DFT-r2SCAN predicts that KDyF4 (potassium dysprosium fluoride) (space group P4/mmm) has an atomic volume of 15.1 A^3/atom. r²SCAN+rVV10 predicts that NaAg3Ti2Se6 (sodium silver titanium selenide) (space group Cm) has an atomic volume of 22.5 A^3/atom. r²SCAN+rVV10 gives LiZr2Rh2AgSn2 (space group R3m) an atomic volume of 17.3 A^3/atom. DFT-r2SCAN gives Sc2AsSe (space group R-3m) an atomic volume of 20.5 A^3/atom. r²SCAN+rVV10 gives WO2 (space group Pbcn) an atomic volume of 10.8 A^3/atom. Experiment gives WO2 (P21/c) a volume of 11.09 Å³/atom (diffraction). DFT-r2SCAN predicts that Pb2TiO4 (lead titanium oxide) (space group P4_2/mbc) has an atomic volume of 16.3 A^3/atom. DFT-r2SCAN gives Ti3Mo5Rh2 (space group P4/mmm) an atomic volume of 15.3 A^3/atom. DFT-r2SCAN gives Hf6Ga2O (space group Fm-3m) an atomic volume of 18.2 A^3/atom. DFT-r2SCAN predicts that LiAlGe (lithium aluminum germanide) (space group P4/nmm) has an atomic volume of 18.2 A^3/atom. Experiment gives LiAlGe (F-43m) a volume of 17.81 Å³/atom (293 K, diffraction). DFT-r2SCAN predicts that indium monosulfide (space group I4/mcm) has an atomic volume of 25.6 A^3/atom. In the lab, InS (Pnnm) shows a volume of 23.29 Å³/atom (diffraction). r²SCAN+rVV10 gives Ca2Ge3Cl2F12 (space group P1) an atomic volume of 16.2 A^3/atom. DFT-r2SCAN predicts that ordered LuI2.5Cl0.5 (space group C2) has an atomic volume of 54.1 A^3/atom.